According to HSE06, SrPtP6 [C2/m] has a calculated direct band gap of 1.288 eV.
According to HISS, HfSeTe [Immm] (at 4.5 GPa) (remark: doubtful) has a calculated direct band gap of 1.011 eV.
According to GW (G0W0 from r2SCAN), Bi2Se2Te [Pm] has a calculated direct band gap of 0.762 eV. As measured, Bi2Se2Te (alloy, R-3m) has a band gap of 0.25 eV (ARPES at 10-80 K).
At the HSE06@PBE level, Sr3Ta2O8 [R-3m] (+2% uniaxial strain along [1-100], other dimensions held) shows a calculated direct band gap of 5.683 eV.
At the r2SCAN level, Na3Ag3As2 [R-3m] shows a calculated direct band gap of 0.779 eV.
According to WC, CsPbBr3 [Cmcm] (-1% uniaxial strain along [100]) has a calculated direct band gap of 2.804 eV.
At the HISS level, Cu2SnS2Te [Imm2] shows a calculated direct band gap of 1.270 eV.
At the HSE06+D3 level, ZrSn2PtSe8 [P2/m] (at 3 GPa) shows a calculated direct band gap of 0.997 eV.
According to HSE06+D3, C16H11IS [P1] has a calculated direct band gap of 2.347 eV.
According to HSE06+D3, C3H7PO2 [P-1] has a calculated direct band gap of 5.731 eV.
According to OFR2, Cs2TiClBr5 [I4mm] has a calculated direct band gap of 1.683 eV.
According to CAM-B3LYP, Y3CuSnSe7 [P63] (on the lattice of La3CuSnSe7) has a calculated direct band gap of 5.121 eV.
At the DSH level, C12H14N4O6Zn [P-1] (at 2 GPa) shows a calculated direct band gap of 5.911 eV.
At the HSE06@PBE level, MgZn2S3 [I-4m2] shows a calculated direct band gap of 3.652 eV.
According to evGW0@r2SCAN, Ge2Te5 [C2/m] has a calculated direct band gap of 0.689 eV.
According to HSE06, Pb3Sn3S4Se2 [P3m1] (-1% uniaxial strain along [11-20]) (remark: doubtful: the cells may differ in a second way, such as a distortion that only some of them made, so their differences needn't come from the stated change) has a calculated direct band gap of 0.429 eV and a strain energy of -0.865 meV per atom.
According to LDA (VWN), β-BeO (-3% uniaxial strain along [100]) has a calculated direct band gap of 7.304 eV. Measurements on unstrained BeO (wurtzite, P63mc) find a band gap of 10.6 eV.
At the r2SCAN+rVV10 level, Li2ThBi2 [P-3m1] (at 1 GPa) shows a calculated direct band gap of 1.161 eV.
At the HISS+SOC level, PbH3F2NOS [P-1] (at 0.5 GPa) shows a calculated direct band gap of 6.343 eV.
At the EV93 level, BiSbOSe2 [Cmc21] (on the lattice of BiSbOS2) shows a calculated direct band gap of 1.056 eV.
According to ωB97X, InAl3PAs3 [P3m1] has a calculated direct band gap of 6.059 eV.
According to HSE06, PbMg4S3Se2 [Imm2] (on the lattice of PbCd4S3Se2) has a calculated direct band gap of 2.587 eV and a hole effective mass mh* harmonically averaged over directions of 2.531 m0.
At the LDA level, C4H5N3O5 [P-1] (at 3 GPa) shows a calculated direct band gap of 2.488 eV.
At the GW (G0W0 from HSE06) level, SrLa2SnO6 [R-3] shows a calculated direct band gap of 6.380 eV.